r2SCAN run on Mo2W (#2), under 10 GPa pressure finished: mean atomic volume = 15.3 A^3/atom
LDA run on boron nitride (#216), biaxial ε∥ = +2%, (111) plane finished: mean atomic volume = 6.0 A^3/atom; vs measured: unstrained BN (F-43m): volume 5.91 Å³/atom (diffraction)
HSE06 run on HfAc2N2S2 (#139) finished: mean atomic volume = 19.9 A^3/atom
r2SCAN run on SrGeS3 (#221) finished: mean atomic volume = 21.9 A^3/atom
r2SCAN run on RhIrBa2Sb2F2 (#115) finished: mean atomic volume = 22.8 A^3/atom
PBEsol run on Ta2NbW5 (Cmmm) finished: mean atomic volume = 16.3 A^3/atom
PET-MAD-S 1.6 (machine-learned potential) run on Ge4S2SeTe (#160), R3m ordered phase, 40% dissimilar pairs finished: mean atomic volume = 23.5 A^3/atom
MACE-MPA-0 (machine-learned potential) run on RhPt5Cu4 (P4/mmm) finished: mean atomic volume = 14.1 A^3/atom